First-principles data

At the SCAN level, triclinic La4Cu6MnS10 [No. 2] shows an E_f of -1.4 eV per atom. In the lab, ScAlO3 (Pnma) shows a = 5.231, b = 7.2, c = 4.936 Å (293 K, diffraction, on the paper's own axes). According to rev-vdW-DF2, ScAlO3 perovskite has an a-axis lattice constant of 5.242 angstrom, a cell length b of 7.241 angstrom and a length of lattice vector c of 4.943 angstrom.